Computed values

When TiTaSi$_4$ in P2$_1$/m, no. 11 (P21/m atomic arrangement with 33% mixed pairs) is calculated with PET-OMat-S (machine-learned potential), the E$_{rel}$ (reference: P21/m ordering, 67% unlike pairs) is -0.855 meV/atom. When AuSn$_8$Sb in C222, no. 21 (under biaxial strain of -2.4% in the (001) plane, other dimensions fixed) is calculated with PBE, the total energy per atom referenced to zero strain is 10.34 meV/atom and the mean in-plane stress (negative in compression) is -2.594 GPa. When ZrGeO4 in I-4m2 is calculated with rigid-ion Morse (force field) (remark: doubtful: it relaxed to a cell whose proportions differ from the given one's by over 8%; without LO-TO splitting), the highest-frequency Γ mode without LO–TO splitting is 981 cm^-1. Measurements on ZrGeO4 (I41/a) find a highest zone-centre phonon of 802 cm⁻¹ (powder, Raman spectroscopy). When CaAgP in P-62m (+1% uniaxial strain along [0001]) is calculated with PBE, the volume per atom is 20 A^3/atom. Measurements on unstrained CaAgP (P-62m) find a volume of 19.93 Å³/atom (diffraction). When double perovskite Sr$_2$ZnMoO$_6$ in I4/m, no. 87 is calculated with HSE06@PBE, the calculated minimum direct band gap is 4.335 eV. We ran r2SCAN on BaAgAs in P63/mmc (+3% biaxial strain in the (10-10) plane, other dimensions held) and found that its mean NN distance is 2.963 Å, its minimum first-shell distance around Ba is 3.527 Å and its largest Ba–ligand distance in the first coordination shell is 3.587 Å. We ran MACE-MPA-0 (machine-learned potential) on Os$_2$Hg$_2$O$_7$ pyrochlore and found that its formation enthalpy is -0.9 eV atom⁻¹. We ran PET-OMat-S (machine-learned potential) on WMoC$_2$ in P6$_3$/mmc, no. 194 (under biaxial strain of +1.5% in the (0001) plane, other dimensions fixed) and found that its total energy per atom referenced to zero strain is 11.56 meV/atom and its mean in-plane stress (negative in compression) is 11.31 GPa. We ran WC on GaSi$_2$ in P-3m1, no. 164 (at the lattice parameters of GaAl$_2$) (remark: doubtful) and found that its mean Fermi velocity ⟨v$_F$⟩ is 11.77 10⁵ m/s. When monoclinic ZrO$_2$ in P2$_1$/c, no. 14 (under biaxial strain of -4.5% in the (001) plane, other dimensions fixed) is calculated with vdW-DF-cx (remark: doubtful), the orientationally averaged effective hole mass (harmonic average) is 1.911 m_0. When BaMnO3 in R3m (+4.5% biaxial strain in the (0001) plane) is calculated with PBEsol, the total magnetic moment per atom is 0.2 μ_B/atom. When SrAg$_2$As$_2$ in P4/nmm, no. 129 is calculated with SCAN (remark: doubtful: it includes the strain energy of another functional's geometry), the formation enthalpy is -0.5 eV atom⁻¹.